Simulation summary

ZnNi$_3$La$_3$ [Cmcm]
functional: GGA-PBE
lattice constant a: 4.272 Å
lattice constant b: 10.26 Å
lattice constant c: 13.59 Å

Bi3SbSeTe5 [Pm]
functional: PBE+D3(BJ)
lattice constant a: 7.473 Å
lattice constant b: 4.311 Å
lattice constant c: 10.31 Å
density: 7.550 g/cm³
mean distance to the nearest neighbour: 3.012 Å
β of the conventional cell: 104.0 °

ordered Sn$_{0.5}$Ge$_{0.5}$Te [C2]
functional: GGA-PBEsol
lattice constant a: 7.484 Å
lattice constant b: 13.08 Å
lattice constant c: 7.456 Å
density: 6.477 g/cm³
mean distance to the nearest neighbour: 2.921 Å
β of the conventional cell: 109.8 °

CuAgSe [P4/nmm]
functional: GGA-PBEsol
lattice constant a: 4.068 Å
lattice constant c: 6.112 Å
density: 8.223 g/cm³
mean distance to the nearest neighbour: 2.611 Å
shortest distance from Ag to its first shell of neighbours: 2.693 Å
longest distance from Ag to its first shell of neighbours: 2.890 Å
experiment: a = 4.08, c = 6.29 Å (Cu2Sb type), density 7.91 g/cm³ (tetragonal)

HfGe$_2$SiO$_8$ [Pm], biaxially strained by -0.8% in the (001) plane
functional: GGA-PBEsol
lattice constant a: 4.429 Å
lattice constant b: 2.895 Å
lattice constant c: 9.075 Å
density: 6.846 g/cm³
mean distance to the nearest neighbour: 1.865 Å
shortest distance from Hf to its first shell of neighbours: 2.007 Å

ordered Sn$_{0.5}$Si$_{0.5}$O$_2$ [C2], +1.5% axial strain in the [010] direction
functional: GGA-PBE
lattice constant a: 9.103 Å
lattice constant b: 5.350 Å
lattice constant c: 9.160 Å
density: 3.139 g/cm³
mean distance to the nearest neighbour: 1.768 Å
shortest distance from Sn to its first shell of neighbours: 1.950 Å

ordered CsCuCl$_{1.5}$Br$_{1.5}$ [Cm], +0.8% axial strain in the [010] direction
functional: GGA-PBEsol
lattice constant a: 12.56 Å
lattice constant b: 7.272 Å
lattice constant c: 6.173 Å
density: 4.355 g/cm³
mean distance to the nearest neighbour: 2.600 Å
shortest distance from Cl to its first shell of neighbours: 2.274 Å

Ba4Mg2In2Si3Ge [Fmm2]
functional: GGA-PBEsol
lattice constant a: 9.142 Å
lattice constant b: 9.878 Å
lattice constant c: 15.83 Å
density: 4.575 g/cm³
mean distance to the nearest neighbour: 2.942 Å
shortest distance from Ba to its first shell of neighbours: 3.581 Å

filled skutterudite LaFe4As12 [Im-3]
functional: GGA-PBE
lattice constant a: 8.360 Å
experiment: a = 8.325 Å (filled skutterudite)

MoLiPO$_5$ [Pnma], biaxially strained by -0.5% in the (100) plane
functional: LDA
lattice constant a: 7.301 Å
lattice constant b: 6.473 Å
lattice constant c: 7.222 Å
density: 4.162 g/cm³
mean distance to the nearest neighbour: 1.677 Å
shortest distance from Mo to its first shell of neighbours: 1.886 Å

LiI [P63mc], -1.2% biaxial strain in the (0001) plane
functional: GGA-PBE
lattice constant a: 4.511 Å
lattice constant c: 7.476 Å
density: 3.374 g/cm³
mean distance to the nearest neighbour: 2.772 Å
shortest distance from I to its first shell of neighbours: 2.772 Å
longest distance from I to its first shell of neighbours: 2.789 Å
experiment: LiI (P63mc): a = 4.514, c = 7.311 Å (film, X-ray diffraction); unstrained LiI (Fm-3m): density 4.06 g/cm³ (298 K)

AgCd2CCl [Pmm2], Pmm2 order
functional: r²SCAN
lattice constant a: 4.436 Å
lattice constant b: 4.559 Å
lattice constant c: 4.558 Å
density: 6.849 g/cm³
mean distance to the nearest neighbour: 2.435 Å

ordered Mg$_{0.375}$Zn$_{0.625}$O [Cm], biaxially strained by -1.5% in the (100) plane
functional: GGA-PBEsol
lattice constant a: 11.87 Å
lattice constant b: 3.212 Å
lattice constant c: 11.10 Å
density: 4.688 g/cm³
mean distance to the nearest neighbour: 1.960 Å
shortest distance from Zn to its first shell of neighbours: 1.956 Å

GeSi$_6$C$_7$ [R3m]
functional: GGA-PBE
lattice constant a: 3.118 Å
lattice constant c: 53.56 Å
density: 3.592 g/cm³
mean distance to the nearest neighbour: 1.901 Å

ordered GaSe$_{0.5}$S$_{0.5}$ [R3m]
functional: PBE+D3(BJ)
lattice constant a: 3.696 Å
lattice constant c: 23.50 Å
density: 4.488 g/cm³
mean distance to the nearest neighbour: 2.419 Å

TaNb3P4 [C2], -0.5% uniaxial strain along [100]
functional: GGA-PBEsol
lattice constant a: 4.670 Å
lattice constant b: 11.31 Å
lattice constant c: 4.692 Å
density: 7.817 g/cm³
mean distance to the nearest neighbour: 2.513 Å
shortest distance from Ta to its first shell of neighbours: 2.513 Å

Pb$_2$Ir$_2$O$_7$ [Fd-3m], biaxially strained by +1% in the (111) plane
functional: GGA-PBEsol
lattice constant a: 10.31 Å
density: 11.03 g/cm³
mean distance to the nearest neighbour: 2.057 Å
shortest distance from Pb to its first shell of neighbours: 2.226 Å
longest distance from Pb to its first shell of neighbours: 2.236 Å
strain normal to the (111) plane: -0.585 %

SnSi$_3$CGe$_3$ [Cm]
functional: r²SCAN
lattice constant a: 7.673 Å
lattice constant b: 7.606 Å
lattice constant c: 6.502 Å
density: 4.632 g/cm³
mean distance to the nearest neighbour: 2.145 Å
β of the conventional cell: 125.1 °

ordered W$_{0.5}$Mo$_{0.5}$ [Cmme], at 12 GPa
functional: GGA-PBEsol
lattice constant a: 3.104 Å
lattice constant b: 4.393 Å
lattice constant c: 8.792 Å
density: 15.50 g/cm³
mean distance to the nearest neighbour: 2.682 Å
shortest distance from W to its first shell of neighbours: 2.689 Å

GaInO$_3$ [Cm], +1.5% axial strain in the [010] direction
functional: GGA-PBEsol
lattice constant a: 12.13 Å
lattice constant b: 3.227 Å
lattice constant c: 6.418 Å
density: 6.401 g/cm³
mean distance to the nearest neighbour: 1.958 Å
shortest distance from Ga to its first shell of neighbours: 1.883 Å

SbTaAs$_2$Cl$_2$ [P3m1], at 4 GPa
functional: PBE+D3(BJ)
lattice constant a: 3.392 Å
lattice constant c: 12.47 Å
density: 6.996 g/cm³
mean distance to the nearest neighbour: 2.663 Å
shortest distance from Sb to its first shell of neighbours: 2.709 Å
longest distance from Sb to its first shell of neighbours: 2.908 Å

bilayer iridate Ir$_2$Sr$_3$O$_7$ [Ccce], -1% axial strain in the [100] direction
functional: r²SCAN
lattice constant a: 5.447 Å
lattice constant b: 20.99 Å
lattice constant c: 5.535 Å
density: 7.970 g/cm³
mean distance to the nearest neighbour: 2.117 Å
shortest distance from O to its first shell of neighbours: 1.995 Å
experiment: Ir2Sr3O7 (Ccce): a = 5.522 Å (diffraction, on the paper's own axes)

Mo6Mn6C [Fd-3m]
functional: GGA-PBE
lattice constant a: 10.97 Å

ordered AuCl$_{0.5}$Br$_{0.5}$ [I4$_1$md], biaxially strained by -2.4% in the (001) plane
functional: GGA-PBE
lattice constant a: 7.144 Å
lattice constant c: 9.220 Å
density: 7.189 g/cm³
mean distance to the nearest neighbour: 2.356 Å
shortest distance from Br to its first shell of neighbours: 2.437 Å
longest distance from Br to its first shell of neighbours: 2.437 Å